Calculated properties

Compound, Space group, System, Theory, Remark, Result, observed
rhombohedral As2SeTe2, "R-3m, no. 166", -, r²SCAN+rVV10, -, heat of formation -0.05 eV atom⁻¹, -
rhombohedral KN3, "R-3m, no. 166", -, GW (G0W0@HSE06), -, calculated energy gap 7.37 eV, -
hexagonal YTa7O19, "P-6c2, no. 188", +0.5% (0001) biaxial strain, DFT-PBEsol, -, mean atomic volume 12.3 A^3/atom, -
tetragonal Nb8Cd, "I4/mmm, no. 139", -, HISS, -, DOS near EF (about ±0.2 eV) 0.817 states/eV per atom, -
monoclinic Cr2TaMoC4, "P2/m, no. 10", -, DFT-r2SCAN, -, net spin moment 0.50 μB per atom, -
trigonal SnPt2S3Se3, "P3m1, no. 156", -2.4% (0001) biaxial strain, HSE06+D3, -, (0001) out-of-plane strain 3.780 %, -
cubic perovskite SrMoO3, -, -, DFT-r2SCAN, -, lattice parameter a 3.972 Å; crystal density 6.138 g/cm3; ⟨dNN⟩ 2.150 Å, "a = 3.974 Å (powder diffraction database), density 6.127 g/cm³ (cubic perovskite, theoretical density)"
TaRhPdZn, I-4m2, -, PET-OMat-S (machine-learned potential), -, bulk modulus 204 GPa, -
tetragonal NaPrRuH6, "P4/nmm, no. 129", -, PBEsol+DMFT, -, largest long-lived d-shell local moment in the paramagnetic state 0.042 μ_B; largest instantaneous d-shell moment m_inst 1.303 μ_B, -
rhombohedral Cu2TeBr6, "R-3, no. 148", -, rev-vdW-DF2, -, bulk modulus 17 GPa, -
Cs2Li2HfS4, C222, -, GW (G0W0@HSE06), -, calculated energy gap 5.15 eV, -
monoclinic C2H8NO2P, "P2_1/c, no. 14", -, DFT (LDA), -, calculated min. direct gap 5.442 eV, -
orthorhombic Sr2HgAsSb, "Cmc2_1, no. 36", +1% (001) biaxial strain, DFT-PBEsol, -, "ΔE vs. the undeformed cell 1.405 meV per atom; average in-plane normal stress (+ tensile, − compressive) 0.817 GPa", -
tetragonal NaAu3ZrTe4, "P-42m, no. 111", -3.6% (100) biaxial strain, r²SCAN+SOC, -, average electron effective mass 0.68 m₀, -
hexagonal ZnIn2S4, "P6_3mc, no. 186", -, r²SCAN+rVV10, doubtful: it includes the strain energy of another functional's geometry, heat of formation -0.81 eV atom⁻¹, -
orthorhombic La2NiS4, "Fmmm, no. 69", -, DFT (LDA), -, DOS near EF (about ±0.4 eV) 0.298 states/eV per atom; max. atomic spin moment ms 0.306 μ_B, -
NaHg2GaS4, I-42m, on the lattice of AgHg2GaS4, DFT-HSE06, -, calculated energy gap 1.92 eV, -
monoclinic C7H6Cl4N2O2, "Cc, no. 9", under 8 GPa pressure, DSH, -, calculated min. direct gap 5.013 eV, -
hexagonal MgHfTe2, "P6_3/mmc, no. 194", -, DFT-PBEsol, -, single-crystal elastic constant C33 114.8 GPa; single-crystal elastic constant C44 49.25 GPa; ν (Hill average) 0.288; polycrystalline longitudinal sound velocity 3.866 km s⁻¹; vt (polycrystal) 2.109 km s⁻¹; Debye temperature from elastic constants 241.8 K, -
orthorhombic Ni2Cu7Sn3, "Imm2, no. 44", -, DFT (LDA), doubtful: it includes the strain energy of another functional's geometry, heat of formation 0.01 eV atom⁻¹, -
AlGa, R-3m, -, MACE-MPA-0 (machine-learned potential), without LO-TO splitting, top zone-centre optical mode 218 cm⁻¹, -
monoclinic C4H7BrINTe2, "Cc, no. 9", -, MS-B86bl, -, orientationally averaged effective hole mass (harmonic average) 2.568 m₀, -
tetragonal Al3MoRu2, "P4/mmm, no. 123", at the lattice parameters of Ti3MoRu2, DFT-r2SCAN, -, bulk modulus 149 GPa, -
rhombohedral ScHf3Co8, "R3m, no. 160", -, DFT-HSE06, "doubtful: a missing or small moment may come from starting with too little spin, or none", DOS near EF (about ±0.4 eV) 0.824 states/eV per atom, -
monoclinic Hf3ZrPd4Ge4, "Pm, no. 6", "(001) in-plane biaxial strain of +1%, no out-of-plane cell relaxation", PET-OMat-S (machine-learned potential), -, "ΔE vs. the undeformed cell 3.508 meV per atom; average in-plane normal stress (+ tensile, − compressive) 3.193 GPa", -
Na2SiMoN4, I-4, -, DFT-r2SCAN, -, bulk modulus 85 GPa, -
orthorhombic Zr3TaAu8, "Immm, no. 71", at the lattice parameters of TaNb3Au8, DFT-HSE06, -, calculated energy gap 0.00 eV, -
tetragonal Ca4SbSe2Cl, "I4/mmm, no. 139", at the lattice parameters of Ca4AsSe2Cl, DFT-HSE06, -, ⟨dNN⟩ 2.949 Å; mean bond length between the Sb site and its 6 nearest neighbours 2.968 Å, -
B2 PbSe, -, under 4 GPa pressure, MS-B86bl, -, ⟨vF⟩ 5.569 10⁵ m/s, -
orthorhombic Mg2AlSi2, "Immm, no. 71", -, DFT-PBEsol, -, mean atomic volume 17.9 A^3/atom, -
triclinic C18H8B2N4O4, "P-1, no. 2", -, rVV10, -, mean atomic volume 11.1 A^3/atom, "volume 11.64 Å³/atom (173 K, diffraction)"
trigonal Hg2ZnSb2, "P3m1, no. 156", +1% (0001) biaxial strain, WC, -, DOS near EF (about ±0.2 eV) 0.419 states/eV per atom, -